Calculated properties

With evGW@r2SCAN, we obtain for MgGaAlO4 [R3m] a calculated band gap of 6.07 eV.

Calculations on Ga$_2$InBSb$_4$ [R3m] with r2SCAN-L yield a calculated band gap of 0.00 eV.

Calculations on antifluorite dicalcium germanide with LC-ωPBE yield a calculated band gap of 4.85 eV.

With r²SCAN, we obtain for Bi$_3$Ba$_2$ [C2/m] a calculated band gap of 0.00 eV. As measured, Bi3Ba2 (Immm) has a band gap of 0 eV (a metal, no gap).

Calculations on ordered Ga$_{0.8}$Al$_{0.2}$P$_{0.8}$As$_{0.2}$ [Imm2] (+0.8% biaxial strain in the (010) plane) with DD-r2SCANH yield a calculated band gap of 2.22 eV.

With HSE, we obtain for bismuth tungstate (Bi$_2$WO$_6$) [Aea2] (-0.75% uniaxial strain along [010]) a calculated band gap of 3.29 eV.

With AM05, we obtain for Ag4Al [Immm] (at 5 GPa) a calculated band gap of 0.00 eV.

Calculations on ordered In$_{0.25}$Ga$_{0.25}$Al$_{0.5}$N [R3m] with HSE yield a calculated band gap of 2.19 eV.

With r²SCAN, we obtain for CsScC2S6 [R-3] (on the lattice of CsAlC2S6) a calculated band gap of 1.23 eV.

With HSE06+D3, we obtain for boron monosulfide (BS) [Fmm2] a calculated band gap of 2.93 eV. Measurements on BS (rhombohedral (r-BS), R-3m) find an optical gap of 3.1 eV (powder, absorption onset at 400 nm, p-type, UV-vis absorption).

Calculations on PtSi$_2$ [Pnnm] with r2SCAN+rVV10 yield a calculated band gap of 0.00 eV.

Calculations on Au$_3$RbS$_2$ [P-3m1] (on the lattice of CsAu3S2) with r2SCAN+D3(BJ) yield a calculated band gap of 2.59 eV.